Simulation summary

formula, symmetry, system, method, calculated band gap [eV], lab value
OsCl4, Cmmm, +1% biaxial strain in the (001) plane, GW (G0W0 from r²SCAN), 2.36, -
MnP-type palladium monogermanide, Pnma, P = 7.5 GPa, GGA-PBEsol, 0.00, -
ScU3Cu8Si8, I4mm, +1.5% biaxial strain in the (001) plane, HSE, 0.00, -
ZnMoN2, P3m1, -, SCAN+rVV10, 0.00, -
Fe5Si, P-62m, -0.5% equibiaxial strain in (0001), OFR2, 0.00, -
CuInSeS, C2, "P1 configuration, 50% heteroatomic pairs", HISS, 0.35, "CuInSeS (alloy, I-42d): band gap = 1.2 eV"
C6H4BBrO2, C2/c, -1.5% equibiaxial strain in (001), rVV10, 3.47, -
Au2Al2S3Te, C2, -, GGA-PBEsol, 1.25, -
CdBi2O4, C2/m, -, GGA-PBEsol, 1.50, -
Zr4CdC2As, P-6m2, -, r²SCAN, 0.00, -
ordered Ga0.875Al0.125Se0.625S0.375, P3m1, +2.25% equibiaxial strain in (0001), r²SCAN+D4, 1.26, -
C4Br4S3, P-1, -, HISS+SOC, 2.93, -